Calculated properties

compound, space group, case, theory, V/N [Å³ per atom], experimental value
triclinic Li6Zn6SbO4(AsO4)5, #1, -, r2SCAN meta-GGA, 13.0, -
triclinic CuIn4SbF20, #2, -, HSE06+D3, 14.7, -
Bi3Se4, R-3m, -, rev-vdW-DF2, 29.1, volume 29.67 Å³/atom (diffraction)
monoclinic Pd2SbTe3, #8, -, r2SCAN+rVV10, 24.4, -
cubic Hf3GeO8, #215, spin-restricted, r2SCAN meta-GGA, 10.6, -
CsScO(CN2), P4/nmm, -, r2SCAN+rVV10, 19.5, -
hexagonal NiGa, #191, -, r2SCAN meta-GGA, 13.9, NiGa (Pm-3m): volume 12.09 Å³/atom (diffraction)
tetragonal SrLaPrCo2ThO8, #99, -, HSE06 hybrid DFT, 14.1, -
orthorhombic K2CuBi, #63, -, r2SCAN meta-GGA, 34.1, -
tetragonal Ba2Sr2In2N, #141, -, r2SCAN+rVV10, 31.5, -
GdHf3Ti8O23F, P1, -, r2SCAN meta-GGA, 11.7, -
monoclinic CsRbAl2Te4, #15, -, r2SCAN+rVV10, 38.0, -